Ca3S4SeSr3Te [P1, no. 1], superlattice period 1 + 1
functional: r²SCAN
ΔHf: -2.32 eV atom⁻¹

Ta3Nb3Zn2 [R32], 1 + 1 superlattice
functional: WC
remark: doubtful: it includes the strain energy of another functional's geometry
ΔHf: 0.03 eV atom⁻¹

K2InGaS4 [P1], 2 + 2 superlattice
functional: r²SCAN
ΔHf: -1.12 eV atom⁻¹

AuGeInSe4 [I-4, no. 82]
functional: r²SCAN
remark: doubtful: it includes the strain energy of another functional's geometry
ΔHf: -0.36 eV atom⁻¹

Bi2Hf [P4/nmm, no. 129]
functional: HSE
ΔHf: -0.12 eV atom⁻¹

HfS8Sn2Zr [P2/m, no. 10], superlattice period 1 + 1
functional: r2SCAN+D3(BJ)
ΔHf: -1.17 eV atom⁻¹

Ga2K2O2STe [Pmm2, no. 25], superlattice period 1 + 1
functional: SevenNet-0 (machine-learned potential)
ΔHf: -1.16 eV atom⁻¹

Ta2AsP [Pmm2], 4 + 4 superlattice
functional: PET-OMat-S (machine-learned potential)
ΔHf: -0.71 eV atom⁻¹

AlCuPd2 [P4/mmm, no. 123], superlattice period 1 + 1
functional: HSE
ΔHf: -0.76 eV atom⁻¹

RuTa5 [C2/m, no. 12]
functional: PET-OMAD-S (machine-learned potential)
ΔHf: -0.18 eV atom⁻¹

Ga2NiPt2Ti [Amm2, no. 38]
functional: GGA-PBEsol
ΔHf: -0.60 eV atom⁻¹

Cr3Si-type AlMo3
functional: GGA-PBEsol
ΔHf: -0.24 eV atom⁻¹

chalcopyrite CuGaTe2 [I-42d]
functional: HSE
ΔHf: -0.43 eV atom⁻¹
experimental value: formation enthalpy = -168.2 kJ/mol

CrMoP2 [P-3m1, no. 164], superlattice period 3 + 3
functional: vdW-DF2
remark: doubtful: it includes the strain energy of another functional's geometry
ΔHf: -0.23 eV atom⁻¹

Pt3Au [Pm-3m]
functional: r²SCAN
ΔHf: 0.05 eV atom⁻¹

Hf2Mn4NbTa [P4/mmm, no. 123], superlattice period 1 + 1
functional: SCAN
remark: doubtful: it includes the strain energy of another functional's geometry
ΔHf: -0.12 eV atom⁻¹

CdHgMg4S2Te3Se [Cm], 1 + 1 superlattice
functional: HSE
ΔHf: -0.97 eV atom⁻¹

TiO [P-62m]
functional: SevenNet-l3i5 (machine-learned potential)
ΔHf: -2.53 eV atom⁻¹
experimental value: TiO (phase not stated): formation enthalpy = -520 kJ/mol

HfGe [Pnma]
functional: r²SCAN
ΔHf: -0.69 eV atom⁻¹

MoNbSe4 [P3m1, no. 156], superlattice period 3 + 3
functional: r2SCAN+D3(BJ)
ΔHf: -0.85 eV atom⁻¹

D023 zirconium trialuminide
functional: DFT-LDA
ΔHf: -0.53 eV atom⁻¹
experimental value: formation enthalpy = -206.4 kJ/mol (D023 tetragonal (tI16), 298 K, solution calorimetry in liquid Al)

Mo2CoNi [Pmm2]
functional: r2SCAN+rVV10
ΔHf: 0.09 eV atom⁻¹

NiP2U [P4/nmm, no. 129]
functional: PET-OMat-S (machine-learned potential)
ΔHf: -0.82 eV atom⁻¹

AuBa4Pt2Zn [P-6m2, no. 187]
functional: r²SCAN
ΔHf: -0.65 eV atom⁻¹